When Si4CGe3 (P-4m2, no. 115) is calculated with MS2, the density of states within about 0.2 eV of the Fermi level is 0.023 states/eV per atom. When Heusler SnCo2Sc is calculated with r2SCAN+rVV10, the density of states within about 0.2 eV of the Fermi level is 0.413 states/eV per atom, the mean Fermi velocity is 4.343 10⁵ m/s, the spin polarisation near the Fermi level is 29.43 % and the largest spin moment on one atom is 0.877 μB. In the lab, it shows an ordered moment of 0.55 μB (for Co, magnetization at 5 K). When Si3GeSn2 (P3m1, no. 156) (-0.75% biaxial strain parallel to (0001)) is calculated with LDA, the density of states within about 0.2 eV of the Fermi level is 0.018 states/eV per atom. When Si5C (I-4m2, no. 119) (+0.75% biaxial strain parallel to (001)) is calculated with OFR2, the density of states within about 0.2 eV of the Fermi level is 0.037 states/eV per atom, the energy relative to the unstrained cell is 1.059 meV/atom and the mean in-plane stress, positive in tension is 1.539 GPa. We ran PBEsol on CuNiCaSi (P-6m2, no. 187) and found that its density of states within about 0.2 eV of the Fermi level is 0.478 states/eV per atom, its shear modulus (Hill average) is 41.69 GPa, its Young's modulus (Hill average) is 106.8 GPa, its elastic constant C11 is 202.6 GPa, its elastic constant C12 is 76.86 GPa and its elastic constant C13 is 27.59 GPa. We ran PBEsol on Ga2Ti4VTa (I4/mmm, no. 139) (+1% biaxial strain parallel to (001)) and found that its density of states within about 0.2 eV of the Fermi level is 1.256 states/eV per atom, its spin polarisation near the Fermi level is -12.31 %, its largest spin moment on one atom is 0.883 μB, its energy relative to the unstrained cell is 0.741 meV/atom and its mean in-plane stress, positive in tension is 0.861 GPa. When Co8N (Fm-3m, no. 225) is calculated with PBEsol, the density of states within about 0.2 eV of the Fermi level is 1.116 states/eV per atom, the spin polarisation near the Fermi level is -54.15 % and the largest spin moment on one atom is 1.914 μB. When PtRu4Ti (F-43m, no. 216) is calculated with LDA, the density of states within about 0.2 eV of the Fermi level is 1.650 states/eV per atom. When HfRuIrTl (F-43m) is calculated with LDA, the density of states within about 0.2 eV of the Fermi level is 0.156 states/eV per atom and the mean Fermi velocity is 4.078 10⁵ m/s. When GaPdHf4 (I422, no. 97) is calculated with vdW-DF3-opt2, the density of states within about 0.2 eV of the Fermi level is 0.983 states/eV per atom. We ran LDA on beta-MoGe2 (I4/mmm) (-2.4% uniaxial strain along [100]) and found that its density of states within about 0.2 eV of the Fermi level is 0.263 states/eV per atom, its mean Fermi velocity is 4.141 10⁵ m/s, its energy relative to the unstrained cell is 7.893 meV/atom and its uniaxial stress, positive in tension is -7.207 GPa. We ran PBEsol on LaLuO2 (R-3m, no. 166) and found that its density of states within about 0.2 eV of the Fermi level is 0.259 states/eV per atom, its shear modulus (Hill average) is 98.30 GPa, its Young's modulus (Hill average) is 238.4 GPa, its elastic constant C11 is 278.4 GPa, its elastic constant C12 is 67.51 GPa and its elastic constant C13 is 84.42 GPa. When Pt3Ru (Pm-3m, no. 221) is calculated with HSE06, the density of states within about 0.2 eV of the Fermi level is 0.972 states/eV per atom and the mean Fermi velocity is 4.478 10⁵ m/s. When corundum vanadium sesquioxide ((10-10) biaxial strain, ε∥ = -3%, ε⊥ = 0) is calculated with vdW-DF-cx, the density of states within about 0.2 eV of the Fermi level is 0.432 states/eV per atom, the spin polarisation near the Fermi level is 20.94 % and the largest spin moment on one atom is 0.876 μB. In experiments on unstrained V2O3 (R-3c), the ordered moment is 1.2 μB (for V). We ran r2SCAN on RuMo2 (P-3m1, no. 164) and found that its density of states within about 0.2 eV of the Fermi level is 1.175 states/eV per atom. When GeTe (Cmcm) is calculated with vdW-DF-C09 (remark: doubtful: it relaxed to a cell whose proportions differ from the given one's by over 8%), the density of states within about 0.2 eV of the Fermi level is 0.238 states/eV per atom and the mean Fermi velocity is 5.131 10⁵ m/s. We ran PBEsol on PdNbSi (P63/mmc, no. 194) and found that its density of states within about 0.2 eV of the Fermi level is 0.541 states/eV per atom, its shear modulus (Hill average) is 72.30 GPa, its Young's modulus (Hill average) is 194.2 GPa, its elastic constant C11 is 332.4 GPa, its elastic constant C12 is 185.2 GPa and its elastic constant C13 is 148.9 GPa. We ran TPSS on yttrium dialuminide (P6/mmm, no. 191) (+1% biaxial strain parallel to (0001)) and found that its density of states within about 0.2 eV of the Fermi level is 0.405 states/eV per atom, its mean Fermi velocity is 5.773 10⁵ m/s and its mean in-plane stress, positive in tension is 1.467 GPa. When In4BAs5 (R3m, no. 160) is calculated with HSE06, the density of states within about 0.2 eV of the Fermi level is 0.030 states/eV per atom. When Pt3Ti2 (C2/m, no. 12) is calculated with r2SCAN, the density of states within about 0.2 eV of the Fermi level is 0.806 states/eV per atom. We ran LDA on AlCuTa (P-62m, no. 189) (cell parameters taken from TaIrAl) and found that its density of states within about 0.2 eV of the Fermi level is 0.771 states/eV per atom. We ran LDA on CoMn2Ge (F-43m, no. 216) (-3% biaxial strain parallel to (001)) and found that its density of states within about 0.2 eV of the Fermi level is 0.932 states/eV per atom, its mean Fermi velocity is 1.347 10⁵ m/s, its spin polarisation near the Fermi level is 49.30 %, its largest spin moment on one atom is 2.296 μB, its energy relative to the unstrained cell is 10.21 meV/atom and its mean in-plane stress, positive in tension is -4.630 GPa. We ran rev-vdW-DF2+U on Al2Os2NdB (P4/mmm, no. 123) and found that its density of states within about 0.2 eV of the Fermi level is 0.897 states/eV per atom, its spin polarisation near the Fermi level is 54.75 % and its largest spin moment on one atom is 3.403 μB. When Ga2Ag2Y (I4/mmm, no. 139) is calculated with AM05, the density of states within about 0.2 eV of the Fermi level is 0.536 states/eV per atom.